Calculated properties

- Rh4SiAs3 in Pm: DFT (r2SCAN) C46 -0.5 GPa
- trigonal BaMgAu2Ga2 in P-3m1: DFT (r2SCAN) formation energy -0.64 eV per atom
- cubic Ta6PtIn in Pm-3: DFT (r2SCAN) Ta 5d orbital occupancy per atom 4.0, centroid of the occupied Ta 5d PDOS (EF = 0) -2.30 eV, Pt 5d orbital occupancy per atom 8.7, centroid of the occupied Pt 5d PDOS (EF = 0) -4.52 eV, In 5s orbital occupancy per atom 1.0, centroid of the occupied In 5s PDOS (EF = 0) -7.24 eV
- Hf4Co7Ge6 in Im-3m: DFT (r2SCAN) NN Co–Ge separation 2.42 Å, NN Hf–Co separation 2.76 Å
- triclinic C7H13N3 in P-1: r²SCAN+rVV10 atomic volume 7.5 Å^3/atom [lab value: volume 8.21 Å³/atom (213 K, diffraction)]
- orthorhombic FeNi3 in Imm2: DFT (r2SCAN) Fe 3d orbital occupancy per atom 6.7, centroid of the occupied Fe 3d PDOS (EF = 0) -3.28 eV, Ni 3d orbital occupancy per atom 8.8, centroid of the occupied Ni 3d PDOS (EF = 0) -2.37 eV
- trigonal K3IrO5 in P3_121: DFT (r2SCAN) electron eff. mass (ab plane) 7.7 mₑ
- triclinic KZrCl14 in P1: r²SCAN+rVV10 conduction-band effective mass 35.00 mₑ
- hexagonal VAlB4 in P6/mmm: DFT (r2SCAN) avg. Bader vol. (V) 8.5 Å^3, avg. Bader vol. (Al) 4.0 Å^3, avg. Bader vol. (B) 9.1 Å^3
- monoclinic Ge(SO3)2 in P2_1/c: DFT (r2SCAN) ΔE(VB1–VB2) 0.00 eV
- triclinic C8H20NiO8 in P-1: r²SCAN+rVV10 B/G ratio 1.72, longitudinal wave speed cL 5.13 km/s, shear-wave speed cs 2.94 km/s, Debye-averaged speed of sound 3.26 km/s, θ_Debye 491 K, amorphous limit of the lattice thermal conductivity 1.6 W/m-K
- monoclinic VSb2Se4 in C2/m: r²SCAN+rVV10 C44 1.8 GPa, C55 13.3 GPa, C66 36.0 GPa, C15 -3.4 GPa, C25 0.8 GPa, C35 -1.5 GPa
- triclinic Mn7(HPO4)4(PO4)2 in P-1: r²SCAN+U formation energy -2.26 eV per atom
- monoclinic C6H21Cl3N2 in P2_1: r²SCAN+rVV10 ΔE(VB1–VB2) 0.00 eV
- hexagonal Cs2K3CuAs2 in P6_3/mmc: hybrid DFT (HSE06) calculated energy band gap 0.88 eV
- triclinic CsAsBrF3 in P-1: r²SCAN shifted to the HSE06 gap optical absorption edge at 1 μm⁻¹ (direct transitions only) 5.32 eV, calculated absorption edge offset above Eg 0.03 eV, optical absorption edge at 10 μm⁻¹ (direct transitions only) 5.38 eV, absorption coefficient at 589 nm from direct transitions 0.00 per μm, ideal solar cell efficiency for a 0.5 μm thick absorber with direct absorption only 0.0 %